Simulation summary

With DFT (r2SCAN), we obtain for HgZn3SSe3 (space group Cm) an atomic volume of 23 Å3/atom.
Calculations on Zn4SnSiGe2P8 (space group Cm, no. 8) with PET-OMAD-S (machine-learned potential) yield an atomic volume of 20 Å3/atom.
Calculations on BaCu2Sb2Se6 (space group P-1, no. 2) with DFT-PBEsol yield an atomic volume of 30 Å3/atom.
Calculations on NaLuPo2 (space group R-3m) with hybrid DFT (HSE06) yield an atomic volume of 33 Å3/atom.
With MACE-MPA-0 (machine-learned potential), we obtain for AcTlSe2 (space group R-3m, no. 166) an atomic volume of 35 Å3/atom.
Calculations on BaCu2AgIn (space group I4mm) with PET-OMat-S (machine-learned potential) yield an atomic volume of 24 Å3/atom.
Calculations on Fe7InN2 (space group Fm-3m, no. 225) with LAK yield an atomic volume of 12 Å3/atom.
Calculations on Ti2Cu3 (space group I4/mmm, no. 139) with HISS (remark: doubtful) yield an atomic volume of 14 Å3/atom. Experiment gives it a volume of 13.77 Å³/atom (diffraction).
Calculations on MoReS4 (space group Pc) with optB88-vdW yield an atomic volume of 18 Å3/atom.
Calculations on Zr3Ga7 (space group C2/m, no. 12) with DFT-PBEsol yield an atomic volume of 17 Å3/atom.
With LDA+SOC, we obtain for beta-UCdO4 an atomic volume of 14 Å3/atom. As measured, it has a volume of 14.09 Å³/atom (diffraction).
Calculations on BaSr2Al2SnO9 (space group P-3m1, no. 164) with DFT (r2SCAN) yield an atomic volume of 12 Å3/atom.